Compound  Symmetry  Case  Theory  Remark  Result  expt.
hcp Ru  P63/mmc  +0.5% biaxial strain in the (0001) plane  optB88-vdW  without LO-TO splitting  highest zone-center phonon frequency 253 cm⁻¹  -
rubidium chloride  #221  (110)-plane biaxial strain: +2.4%  GW (G0W0 from PBEsol)  -  computed smallest direct gap 7.595 eV  unstrained RbCl (Fm-3m): band gap = 8.3 eV
Ag2 Cl1 H1  #166  -  HSE06@PBE  -  computed band gap 1.10 eV  -
Ge1 Ni1 Pt2  #31  -  DFT (PBE)  -  density 14.16 g/cm³; mean distance to the nearest neighbour 2.519 Å; lattice constant a 3.521 Å; lattice constant b 5.388 Å; lattice constant c 6.444 Å; mean distance from the Ni site to its 6 nearest neighbours 2.543 Å  -
Ac2ZnHg  Fm-3m  -  PET-OMat-S (machine-learned potential)  -  lowest optical phonon at the zone centre (negative if imaginary) 58.59 cm⁻¹  -
NiRhCo2  P3m1  on the lattice of RuRhCo2  vdW-DF-cx  -  net magnetic moment 1.17 μB per atom  -
anti-CdI2-type dititanium monoxide  -  (0001) biaxial strain, ε∥ = -4.5%, ε⊥ = 0  DFT (PBE)  -  lowest optical phonon at the zone centre (negative if imaginary) 181.2 cm⁻¹  -
Hf1 N8 Si5  #82  -  GFN1-xTB (tight binding)  -  elastic constant C33 246.6 GPa; elastic constant C44 80.98 GPa  -
Cd2STe  R3m  -  DFT (PBEsol)  -  volume 29.3 Å³ per atom  -
Mn-Rh-Pd compound Mn2RhPd  #123  -  PET-OMat-S (machine-learned potential)  not the ground state  volume 14.7 Å³ per atom  -
cadmium cobalt oxide (CdCo3O4)  #167  -  PBE+U  -  volume 11.6 Å³ per atom  -
yttrium sesquioxide  #167  -  DFT (PBEsol)  -  volume 14.3 Å³ per atom  Y2O3 (Ia-3): volume = 14.87 Å³/atom (diffraction)
potassium hexabromoselenate(IV)  #225  under 2 GPa  DFT (LDA)  -  computed smallest direct gap 1.632 eV  -
copper scandium gallium oxide (Cu2Sc3GaO8)  #166  (11-20)-plane biaxial strain: -3%  DFT (r2SCAN)  -  volume 11.1 Å³ per atom  -
8H-carborundum  -  -  optB88-vdW  -  mean electron effective mass 0.39 electron masses  SiC (alpha, wurtzite, P63mc): electron mass = 0.6 m_e (300 K)
cubic KSF  #225  uniaxial [111] strain of +1.5%  DFT (PBEsol)  -  computed smallest direct gap 7.423 eV  unstrained K2SiF6 (Fm-3m): optical gap = 9.6 eV (powder, 7.3 K, exciton peak in synchrotron VUV luminescence excitation spectrum)
ZrTi3Si4  Pmmm  +1% uniaxial strain along [100]  DFT (PBEsol)  -  lattice constant a 3.721 Å; lattice constant b 4.236 Å; lattice constant c 7.620 Å; density 4.799 g/cm³; mean distance to the nearest neighbour 2.640 Å; shortest distance from Ti to its first shell of neighbours 2.608 Å  -
Li-Pb-Ga compound Li2PbGa  #123  -  DFT (PBE)  -  volume 19.4 Å³ per atom  -
cobalt platinum silicide (Co3Pt2Si10)  #139  -  SCAN  -  density of states within about 0.4 eV of the Fermi level 0.219 states/eV per atom  -
potassium lithium oxide (KLiO2)  #194  -  MACE-MPA-0+D3(BJ) (machine-learned potential)  without LO-TO splitting  highest zone-center phonon frequency 797 cm⁻¹  -
indium gallium sulfide (InGa3S4)  #156  -  rVV10  -  mean electron effective mass 0.14 electron masses  -
strontium titanium nitride (SrTiN2)  #129  -  GW (G0W0 from PBE)  -  computed band gap 1.88 eV  band gap = 1.63 eV (polycrystal, optical absorption edge)
Ba2Ni5Ge4  C2/m  +1.6% biaxial strain in the (010) plane  DFT (PBEsol)  -  density of states within about 0.4 eV of the Fermi level 0.598 states/eV per atom; energy relative to the unstrained cell 4.418 meV/atom; mean in-plane stress, positive in tension 2.284 GPa  -
indium copper oxide (InCuO)  #67  -  DFT (PBE)  doubtful: it includes the strain energy of another functional's geometry  formation energy -0.42 eV per atom  -